- Nb2MoReS8 (space group P3m1): HSEsol calculated E_gap 0.00 eV
- La5As4Bi (space group I4/mmm, No. 139), -1% uniaxial strain along [110]: DFT-r2SCAN calculated E_gap 0.00 eV
- LaAgZn2 (space group Fm-3m), on the lattice of ZrAgZn2: rSCAN calculated E_gap 0.00 eV
- Sr4Au2O (space group P2_1/m, No. 11), on the lattice of Ba4Au2O: DFT-PBEsol calculated E_gap 0.00 eV
- Pt2Ni3TiAl6 (space group Amm2, No. 38), +1.5% uniaxial strain along [100]: DFT-r2SCAN calculated E_gap 0.00 eV
- BeGeN2 (space group I-42d): HSE03 calculated E_gap 4.24 eV [observed: BeGeN2 (Pmc21): band gap = 4.9 eV (powder, diffuse reflectance)]
- RbMg4Sb3 (space group P4/mmm, No. 123), -1% uniaxial strain along [001]: mTASK calculated E_gap 1.93 eV
- C10H7F2N3O (space group P-1), at 1.5 GPa: HSE06+D3 calculated E_gap 4.16 eV
- Ir2RhTe8 (space group P-1, No. 2): DFT-PBEsol calculated E_gap 0.00 eV
- fcc Fe (space group Fm-3m, No. 225), -1% uniaxial strain along [110]: AM05 calculated E_gap 0.00 eV [observed: unstrained Fe (gamma, Fm-3m): band gap = 0 eV (metallic, no gap)]
- TiSe5 (space group Cmcm, No. 63), at 0.5 GPa: r2SCAN+D3(BJ) calculated E_gap 0.00 eV
- BaZnGa2In (space group I-4m2, No. 119): BLYP calculated E_gap 0.00 eV
- Ni2Si (space group Fm-3m): GW (G0W0 from PBEsol) calculated E_gap 0.00 eV [observed: Ni2Si (Pnma): band gap = 0 eV (metallic, no gap)]
- RuBi6O12 (space group R-3): DFT-HSE06 calculated E_gap 0.00 eV
- Au7In2Ga2 (space group C2/m, No. 12), at 5 GPa: DFT-r2SCAN calculated E_gap 0.00 eV
- SiC (space group R-3m): HSE06@PBE calculated E_gap 1.33 eV [observed: SiC (6H, P63mc): band gap = 2.86 eV (298 K, indirect)]
- HfRuI6 (space group P-31m, No. 162): DFT (LDA) calculated E_gap 0.93 eV
- Ru3Ir2Co2 (space group R-3m, No. 166): rMS-RPBEl calculated E_gap 0.00 eV
- Ti6C5N (space group C2/m, No. 12): DFT-r2SCAN calculated E_gap 0.00 eV
- CrNi2Ga (space group P4/mmm, No. 123): DFT-HSE06 calculated E_gap 0.00 eV
- InAuAs2 (space group C2/m, No. 12), -0.8% biaxial strain in the (001) plane: DFT-r2SCAN calculated E_gap 0.00 eV
- SrTa2Sb2O11 (space group Cm, No. 8): DFT-HSE06 calculated E_gap 3.81 eV
- RbTe (space group Pbam, No. 55): DFT-HSE06 calculated E_gap 1.63 eV
- ordered BeS0.5Se0.5 (space group I-42d, No. 122), -2% biaxial strain in the (100) plane: DD-RSH-CAM calculated E_gap 3.89 eV